Simulation summary

ordered CsPbCl₀.₅Br₂.₅ (Fmm2); rev-vdW-DF2 (remark: doubtful: it includes the strain energy of another functional's geometry); formation energy: -1.56 eV atom⁻¹
ZrPI (P3m1); vdW-DF2 (remark: doubtful); directional harmonic mean hole mass ⟨1/m_h*⟩⁻¹: 1.238 m0
RbLaAu₄O₈ (I-4), (001) in-plane biaxial strain of -3.6%; WC (remark: doubtful: the k-points may have missed a band edge, or a crossing of bands); average electron effective mass: 1.26 m0
SnZrN₂ (Ima2); PBEsol; cell parameter a: 6.004 Å; b: 8.019 Å; unit-cell edge length c: 5.616 Å; mass density: 5.845 g/cm^3; average nearest-neighbor distance ⟨d_NN⟩: 2.092 Å
ordered Hf₀.₅Zr₀.₅RuO₄ (C222); PBEsol (remark: not the ground state); mass density: 6.433 g/cm^3; average nearest-neighbor distance ⟨d_NN⟩: 1.999 Å; cell parameter a: 5.517 Å; b: 10.17 Å; unit-cell edge length c: 5.518 Å; average of the 6 shortest interatomic distances from the Ru site: 1.993 Å
GaAlSb2 (P3m1); PBE (remark: without LO-TO splitting); highest-frequency Γ mode without LO–TO splitting: 305 cm^-1
Na₂CuP (Cmcm), -1.2% strain applied along the [100] axis; PBEsol; directional harmonic mean hole mass ⟨1/m_h*⟩⁻¹: 0.547 m0; energy difference ΔE with respect to the unstrained lattice: 0.737 meV atom⁻¹; σ (uniaxial, tension positive): -0.939 GPa
ordered In₁.₅Ga₀.₅O₃ (R-3), R-3 configuration, 50% heteroatomic pairs; SevenNet-0+D3(BJ) (machine-learned potential); formation energy: -1.72 eV atom⁻¹
TaNb₂C₃ (P-3m1), lattice parameters set to TaNb₂N₃ values; PBE; average nearest-neighbor distance ⟨d_NN⟩: 2.205 Å; average of the 6 shortest interatomic distances from the C site: 2.211 Å
CsAlSiO₄ (Pnc2); RPBE; average electron effective mass: 0.46 m0
In3GaTe2Se2 (P3m1), +2% biaxial strain in the (0001) plane; B3LYP (remark: doubtful: the step to a band edge, which was taken from another method's bands, may not hold here); calculated band-gap energy: 0.36 eV
ordered PbHf₀.₅Ti₀.₅O₃ (Fm-3m); PBE (remark: doubtful: it includes the strain energy of another functional's geometry); formation energy: -2.47 eV atom⁻¹
ordered Al₀.₂₅In₀.₇₅P (P-43m); GW (G0W0@PBE); calculated band-gap energy: 2.00 eV; vs experiment: Al0.25In0.75P (alloy, P63mc): band gap 2.05 eV (nanostructure, 300 K, cathodoluminescence)
ZnSiN₂ (P-6m2), 3 GPa; r²SCAN+D3(BJ); mean atomic volume: 11.1 Å³ per atom
HfZnO₃ (R32), +1.5% strain applied along the [0001] axis; PBEsol; cell parameter a: 5.235 Å; unit-cell edge length c: 14.74 Å; mass density: 8.311 g/cm^3; average nearest-neighbor distance ⟨d_NN⟩: 2.024 Å; shortest Hf–neighbor distance in the first coordination shell: 2.031 Å; first-shell Hf bond distance (max.): 2.163 Å
InSe, 2D sheet; PBE+D4; electron affinity (EA): 4.35 eV